DFT results

According to PET-OMat-S (machine-learned potential), Ta<sub>2</sub>Ru (P-3m1) has a formation energy of -0.28 eV per atom. At the PET-OMat-S (machine-learned potential) level, Sn<sub>4</sub>S<sub>7</sub>Se (R3m) (under 6 GPa pressure) shows a volume of 21.9 Å³ per atom. At the MACE-MPA-0 (machine-learned potential) level, Cs<sub>2</sub>Na<sub>2</sub>SeIBr (I4mm) shows a shear modulus (Hill average) of 4.12 GPa, a Young's modulus (Hill average) of 10.57 GPa, an elastic constant C11 of 27.55 GPa, an elastic constant C12 of 6.53 GPa, an elastic constant C13 of 4.80 GPa and an elastic constant C33 of 5.91 GPa. According to PET-OMat-S (machine-learned potential), Si<sub>3</sub>Ge<sub>7</sub> (R3m) ((0001)-plane biaxial strain: +2%, cell clamped out of plane) has an energy relative to the unstrained cell of 9.195 meV/atom and a mean in-plane stress, positive in tension of 3.061 GPa. At the PET-OMAD-S (machine-learned potential) level, Zn<sub>5</sub>Se<sub>2</sub>Te<sub>3</sub> (I-4m2) shows a lowest optical phonon at the zone centre (negative if imaginary) of 43.00 cm⁻¹, a mean lattice thermal conductivity at 300 K of 10.34 W/(m K), a lattice thermal conductivity across the c axis at 300 K of 11.51 W/(m K) and a mean lattice thermal conductivity at 300 K with a single isotope of each element of 10.66 W/(m K). At the DFT-PBEsol level, Ba<sub>2</sub>SrBi<sub>2</sub> (P-3m1) shows an elastic constant C44 of 13.68 GPa, a Poisson's ratio (Hill average) of 0.315, a longitudinal speed of sound in a polycrystal of 2.633 km/s, a transverse speed of sound in a polycrystal of 1.368 km/s and an elastic Debye temperature of 130.0 K. At the MACE-MPA-0 (machine-learned potential) level, Al2GaInN4 (Amm2) (-0.5% biaxial strain parallel to (001)) shows a volume of 12.0 Å³ per atom. At the TPSSh level, BeCdSi<sub>2</sub>As<sub>4</sub> (I-4) ([001] axis strained uniaxially by -2.25%) shows a volume of 21.3 Å³ per atom. At the AM05 level, Li3AsO4 (I-42m) shows a lowest optical phonon at the zone centre (negative if imaginary) of 240.7 cm⁻¹. At the DFT-r2SCAN level, Ba2MgAl2As4 (C2/m) shows a formation energy of -1.00 eV per atom. At the DFT-r2SCAN level, ScAlN2 (P3m1) (+2% biaxial strain in the (11-20) plane) shows a lattice constant a of 3.360 Å, a lattice constant c of 5.287 Å, a density of 3.270 g/cm³, a mean distance to the nearest neighbour of 1.950 Å, a shortest distance from Al to its first shell of neighbours of 1.890 Å and a longest distance from Al to its first shell of neighbours of 2.017 Å. According to DFT-PBEsol, GeC (P-6m2) has a volume of 12.1 Å³ per atom. According to HSE06+D3, 1T-PtS<sub>2</sub> (ε<sub>biax</sub> = +1.5% in the (10-10) plane) has a calculated smallest direct gap of 1.699 eV. At the PET-OMat-S (machine-learned potential) level, Zn4SSeTe2 (Cm) shows a volume of 25.7 Å³ per atom. According to DFT-PBEsol, VNiGa (I4mm) has an elastic Debye temperature of 456.2 K. At the DFT-HSE06 level, perovskite LaLuO<sub>3</sub> (+2% strain along [100], no Poisson relaxation) shows a calculated smallest direct gap of 6.248 eV. In experiments on LaLuO3 (Pnma), the optical gap is 5.6 eV (at an unstated temperature, on a single crystal). According to DFT-r2SCAN, PtAu<sub>5</sub> (Cmmm) has a lowest optical phonon at the zone centre (negative if imaginary) of 69.29 cm⁻¹. According to PET-OMat-S (machine-learned potential), MgSc<sub>2</sub>In (P4/mmm) has a volume of 22.6 Å³ per atom. According to rVV10, Cu<sub>2</sub>VTe<sub>2</sub>S<sub>2</sub> (Cmm2) has a bulk modulus of 27 GPa. At the PET-OMAD-S (machine-learned potential) level, Zr2S (P63/mmc) shows a lowest optical phonon at the zone centre (negative if imaginary) of 66.88 cm⁻¹. According to r²SCANh, wurtzite ZnSe ([11-20]–[1-100] shear strain: +3.6%) has a calculated band gap of 2.44 eV. Experiment gives ZnSe (P63mc) a band gap of 2.87 eV (at 15 K, by transmission spectroscopy, on a single crystal). According to BEEF-vdW, Hf<sub>2</sub>Pd<sub>3</sub>Ag (P4mm) has a lowest optical phonon at the zone centre (negative if imaginary) of 74.02 cm⁻¹. At the DFT-r2SCAN level, KAlSiO4 (I-4) (+2.4% biaxial strain in the (110) plane) (remark: without LO-TO splitting) shows a highest zone-center phonon of 1027 cm⁻¹. According to WC, La<sub>2</sub>AgSi (Fm-3m) has a density of states within about 0.2 eV of the Fermi level of 0.897 states/eV per atom and a mean Fermi velocity of 2.513 10⁵ m/s.